Simulation summary

TiVMn in Imma, no. 74; MACE-MPA-0 (machine-learned potential); mean atomic volume: 14 A^3/atom
β-Ge3N4 in P63/m, +1.5% uniaxial strain along [0001]; DFT-PBE; mean atomic volume: 13 A^3/atom
InGaSb2 in P3m1, no. 156, -1% biaxial strain in the (0001) plane; DFT-PBE; mean atomic volume: 33 A^3/atom
SbNbH8 in Cmmm, no. 65; PBE+D3(BJ); mean atomic volume: 9 A^3/atom
La4Y2O9 in C2/m, no. 12, -0.75% biaxial strain in the (100) plane; DFT-PBEsol; mean atomic volume: 15 A^3/atom
La2O2Te in I4/mmm, no. 139, -2% biaxial strain in the (001) plane; PET-OMat-S (machine-learned potential); mean atomic volume: 22 A^3/atom; vs experiment: unstrained La2O2Te (I4/mmm): volume 22.13 Å³/atom (diffraction)
Cd4HgS5 in Imm2, no. 44, +3% biaxial strain in the (001) plane; Stillinger-Weber (force field); mean atomic volume: 26 A^3/atom
BaPbO3 in Imma, no. 74, -1.5% uniaxial strain along [100]; DFT-PBE; mean atomic volume: 16 A^3/atom; vs experiment: unstrained BaPbO3 (Imma): volume 15.44 Å³/atom (diffraction)
CdHg2ZnTe4 in Pmm2, no. 25, -1.2% uniaxial strain along [001]; DFT-PBE; mean atomic volume: 35 A^3/atom
NiMn in Amm2, no. 38, at 10 GPa; DFT-PBEsol; mean atomic volume: 10 A^3/atom; vs experiment: NiMn (P4/mmm) at ambient pressure: volume 11.89 Å³/atom (diffraction)
Hf2Zr2CN3 in Imm2, no. 44, +1% biaxial strain in the (010) plane; PET-OMAD-S (machine-learned potential); mean atomic volume: 12 A^3/atom
W3Mo3Co7 in R3m, no. 160, +3% uniaxial strain along [0001]; DFT-PBEsol; mean atomic volume: 13 A^3/atom
Li2TaNbO6 in Fm-3m, at 10 GPa; MACE-MPA-0 (machine-learned potential); mean atomic volume: 12 A^3/atom
TaTi3Si4 in Pmmm, no. 47; PET-MAD-S 1.6 (machine-learned potential); mean atomic volume: 15 A^3/atom
V2N in P-3m1, no. 164; PET-OMat-S (machine-learned potential); mean atomic volume: 11 A^3/atom
EuAl4 in I4/mmm; DFT-PBE; mean atomic volume: 21 A^3/atom